r²SCAN run on BaSrCa₂Sb₂O (I4mm, tetragonal), As dopant on an O site, 1 in every 5 substituted finished: calculated max. energy gap near EF = 0.865 eV, calculated occupied-unoccupied gap = 0.000 eV
HSE06 run on Mg5Zn3O8 (Pm), neutral O vacancy (site 2 of 8), 32-atom cell finished: calculated max. energy gap near EF = 2.732 eV, calculated occupied-unoccupied gap = 2.732 eV
PBEsol run on SnGeSe4 (Pc), neutral Se vacancy (site 3 of 4), 36-atom cell (remark: doubtful: it relaxed to a cell whose proportions differ from the given one's by over 8%) finished: calculated max. energy gap near EF = 1.056 eV, calculated occupied-unoccupied gap = 1.056 eV
SCAN0 run on Rb3PoH (R-3m), Se substituting for Po, 1 in 7 finished: calculated max. energy gap near EF = 3.819 eV, calculated occupied-unoccupied gap = 3.819 eV
HSE06 run on CdZn5O6 (Cm) finished: calculated max. energy gap near EF = 1.954 eV, calculated occupied-unoccupied gap = 1.954 eV
HSE06+D3(BJ) run on CuH₆N₂Br (C2/c, monoclinic) finished: calculated max. energy gap near EF = 3.534 eV, calculated occupied-unoccupied gap = 3.534 eV
HSE06 run on HgZn₂SSe₂ (Cm, monoclinic) finished: calculated max. energy gap near EF = 1.408 eV, calculated occupied-unoccupied gap = 1.408 eV
GW (G0W0@r²SCAN) run on cinnabar-type HgSe, Pt dopant on a Hg site, 1 in every 12 substituted finished: calculated max. energy gap near EF = 0.781 eV, calculated occupied-unoccupied gap = 0.781 eV [measured: undoped HgSe (F-43m): band gap 0.0 eV (zero-gap material)]
HSE06 run on zircon-type LuVO4 (I41/amd), Cd substituting for V, 1 in 6 finished: calculated max. energy gap near EF = 2.248 eV, calculated occupied-unoccupied gap = 1.578 eV, total magnetization of the cell = 3 Bohr magnetons, maximum site-projected spin moment = 0.606 Bohr magnetons [measured: LuVO4 (I41/amd): optical gap 3.76 eV (at an unstated temperature, by optical absorption, on a single crystal)]
LDA run on CsSnTe₂S (P1̄, triclinic), Sb dopant on a S site, 1 in every 6 substituted finished: calculated max. energy gap near EF = 0.208 eV, calculated occupied-unoccupied gap = 0.000 eV
GW (G0W0@HSE06) run on LiNbO3-type ZnSnO₃, Ge dopant on a Sn site, 1 in every 8 substituted finished: calculated max. energy gap near EF = 3.622 eV, calculated occupied-unoccupied gap = 3.622 eV [measured: undoped ZnSnO3 (R3c): band gap 3.4 eV]
DD-r²SCANH run on Sr2SnO4 (P42/ncm), Ce substituting for Sr, 1 in 8 (remark: doubtful: the moment doesn't fit the electron count, so bands are partly filled on this k-mesh) finished: calculated max. energy gap near EF = 2.168 eV, calculated occupied-unoccupied gap = 0.000 eV, total magnetization of the cell = 1 Bohr magnetons, maximum site-projected spin moment = 0.976 Bohr magnetons [measured: undoped Sr2SnO4 (Cmce): optical gap 4.6 eV (roughly, at an unstated temperature, by optical absorption)]